With r2SCAN, we obtain for Gd5In3 [I4/mcm] an energy of formation of -0.51 eV per atom.

With r2SCAN, we obtain for AgZn8Ga2 intermetallic [C2/m] an energy of formation of 0.04 eV per atom.

Calculations on potassium neodymium terbium sulfide (K3NdTb2S6) [C2/m] with r²SCAN+rVV10 yield an energy of formation of -2.18 eV per atom.

Calculations on barium thorium iridium oxide (Ba2ThIrO6) [Fm-3m] with r2SCAN yield an energy of formation of -2.73 eV per atom.

With r²SCAN+U, we obtain for cesium copper vanadium fluoride (Cs2Cu3VF12) [Cm] an energy of formation of -2.54 eV per atom.

With r2SCAN, we obtain for YNiSi [I41md] an energy of formation of -0.84 eV per atom.

Calculations on ZrAc2N2S2 [I4/mmm] with r2SCAN yield an energy of formation of -2.15 eV per atom.

With r2SCAN, we obtain for cerium iron carbide (Ce2Fe17C3) [R-3m] an energy of formation of -0.02 eV per atom.

With r2SCAN, we obtain for Mg15In intermetallic [P-6m2] an energy of formation of -0.03 eV per atom.

With r2SCAN, we obtain for sodium manganese zirconium sulfide (NaMnZrS3) [Cmcm] an energy of formation of -1.47 eV per atom.

With r2SCAN, we obtain for NiRhZnIn intermetallic [F-43m] an energy of formation of -0.31 eV per atom.

Calculations on LiSr2PtO6 [P21/c] with r2SCAN yield an energy of formation of -1.79 eV per atom.

With r2SCAN, we obtain for europium palladium boride (EuPd3B) [Pm-3m] an energy of formation of -0.52 eV per atom.

With r2SCAN, we obtain for V2Ru5Rh intermetallic [I4/mmm] an energy of formation of -0.15 eV per atom.

In experiments on LaN (Fm-3m), the formation enthalpy is -72 kcal/mol (298 K). Calculations on rock-salt LaN [Fm-3m] with r2SCAN yield an energy of formation of -1.52 eV per atom.

When CaAg (Cmcm) is measured, the formation enthalpy is -56 kJ/mol, or -0.2902 eV/atom (alpha-TlI type, solution calorimetry). Calculations on CaAg intermetallic [Cmcm] with r2SCAN yield an energy of formation of -0.31 eV per atom.

Calculations on Ca5Pt4Ag intermetallic [P4/mmm] with r2SCAN yield an energy of formation of -0.82 eV per atom.

With r2SCAN, we obtain for MnFeRh6 intermetallic [P4/mmm] an energy of formation of -0.17 eV per atom.

With r2SCAN, we obtain for Ba2Au5Al5 intermetallic [Amm2] an energy of formation of -0.69 eV per atom.

Calculations on AuScS2 [P2/c] with r2SCAN yield an energy of formation of -1.37 eV per atom.

Calculations on C3H15Mo3N3S4 [P-1] with r²SCAN+rVV10 yield an energy of formation of -0.39 eV per atom.

With r²SCAN+rVV10, we obtain for barium arsenide (BaAs) [P-6m2] an energy of formation of -1.25 eV per atom.

With r²SCAN+rVV10, we obtain for Tl5SbSe4Cl2 [Amm2] an energy of formation of -0.60 eV per atom.

Calculations on Co3P6O20 [C222_1] with r²SCAN+U yield an energy of formation of -1.99 eV per atom.

With r2SCAN, we obtain for Sc6Rh5Au intermetallic [Cmmm] an energy of formation of -1.00 eV per atom.

With r²SCAN+rVV10, we obtain for C12H17ClO3 [P-1] an energy of formation of -0.29 eV per atom.

Calculations on ScMgCu2 intermetallic [P6_3/mmc] with r2SCAN yield an energy of formation of -0.18 eV per atom.

With r²SCAN+rVV10, we obtain for rubidium gold bromide (Rb2AuBr7) [I4/mmm] an energy of formation of -0.90 eV per atom.

Calculations on CaNiGa2 [Cmcm] with r2SCAN yield an energy of formation of -0.53 eV per atom.

Calculations on Sr2Ga intermetallic [C2/m] with r²SCAN+rVV10 yield an energy of formation of -0.34 eV per atom.

With r²SCAN+rVV10, we obtain for sodium manganese telluride (Na3Mn4Te6) [C2/m] an energy of formation of -0.71 eV per atom.

Calculations on NaFe4Mo5O20 [P-1] with r²SCAN+U yield an energy of formation of -1.89 eV per atom.